TiMoRu6 (P-6m2) by PBEsol => unit-cell parameter a 5.449 Å, length of lattice vector c 4.287 Å, mass per unit volume 11.30 g/cm³, mean distance to the closest neighbouring atom 2.655 Å, d_min(Ti–first shell) 2.649 Å, longest Ti bond length in the first coordination shell 2.724 Å
MnGaSe2Cl (P2/m) by PBEsol (remark: not the ground state) => avg. NN distance at the Cl site (4 neighbors) 2.646 Å
rock salt niobium nitride by r2SCAN => atomic volume 11.0 Å^3/atom [observed: volume 10.47 Å³/atom (diffraction)]
WZrS3Se (P3m1), biaxially strained by -1.2% in the (0001) plane by GFN1-xTB (tight binding) (remark: doubtful: it relaxed to a cell whose proportions differ from the given one's by over 8%) => energy relative to the unstrained structure 3.297 meV per atom, mean in-plane stress σ∥ (positive = tensile) -2.360 GPa
BaPbO2S (P4/mmm) by PBE => formation energy per atom -1.24 eV per atom
RuPtCu2Al8 (C2), +1% biaxial strain in (001), no Poisson relaxation by SevenNet-l3i5 (machine-learned potential) => energy relative to the unstrained structure 2.295 meV per atom, mean in-plane stress σ∥ (positive = tensile) 2.321 GPa
NiAs-type MoN (P63/mmc) by optB88-vdW => density of states within about 0.2 eV of the Fermi energy 0.884 states/eV per atom, mean magnitude of the group velocity on the Fermi surface 3.304 10⁵ m/s
TiSiO4 (Cmmm) by PBEsol+U (remark: without LO-TO splitting) => top zone-centre optical mode 850 1/cm
Cu2PF (P-4m2) by SevenNet-0 (machine-learned potential) => lowest zone-center optical phonon frequency (negative if imaginary) 40.86 1/cm
Sr2ScS3F (I4mm) by SevenNet-0 (machine-learned potential) => atomic volume 24.6 Å^3/atom
MnHI (P6_3/mmc) by PBE => atomic volume 25.9 Å^3/atom
CdZnS2 (P3m1), uniaxially strained by +1.5% along [1-100], zero transverse strain by PBE (remark: without LO-TO splitting) => top zone-centre optical mode 304 1/cm
GeTi3O8 (R3m), +3.6% biaxial strain in the (0001) plane, other dimensions held by GFN1-xTB (tight binding) => calculated electronic band gap 3.08 eV
AlB3N4 (Amm2), at 1 GPa by rVV10 => unit-cell parameter a 2.650 Å, b-axis lattice constant 12.77 Å, length of lattice vector c 9.425 Å, mass per unit volume 2.404 g/cm³, mean distance to the closest neighbouring atom 1.517 Å, d_min(N–first shell) 1.366 Å
H2Mg2SiO5 (Imm2) by r2SCAN => longest Si bond length in the first coordination shell 1.643 Å
MgPdTe4 (P2_1/c) by PBE (remark: doubtful: it includes the strain energy of another functional's geometry) => formation energy per atom -0.34 eV per atom
ScInTe3 (P3m1) by optB88-vdW => calculated lowest direct bandgap 0.540 eV
hafnium silicate (F-43m) by PBE => atomic volume 23.1 Å^3/atom [observed: HfSiO4 (I41/amd): volume 10.73 Å³/atom (diffraction)]
TiCr2NbO8 (Cmmm), at the lattice parameters of TiRu2NbO8 by r2SCAN => mean distance to the closest neighbouring atom 1.969 Å, avg. NN distance at the Cr site (6 neighbors) 1.982 Å
Hg2BrI (I4mm), +1% biaxial strain in the (110) plane by SevenNet-0 (machine-learned potential) => atomic volume 38.8 Å^3/atom
GeSi3O8 (C2/m), uniaxial [001] strain of +2% by r2SCAN => hole eff. mass (directional harmonic avg.) 1.317 m₀
Ca3SiSe (Imma) by r2SCAN => CBM effective mass 0.55 m₀
cadmium tin arsenide (P3m1), under 3 GPa pressure by PBE => unit-cell parameter a 4.307 Å, length of lattice vector c 7.003 Å, mass per unit volume 5.622 g/cm³, mean distance to the closest neighbouring atom 2.602 Å, avg. NN distance at the As site (4 neighbors) 2.642 Å [observed: CdSnAs2 (chalcopyrite, I-42d) at ambient pressure: density 5.72 g/cm³]
SnCdSe2 (P-6m2), at the lattice parameters of SnHgSe2 by rev-vdW-DF2 (remark: doubtful) => density of states within about 0.2 eV of the Fermi energy 0.049 states/eV per atom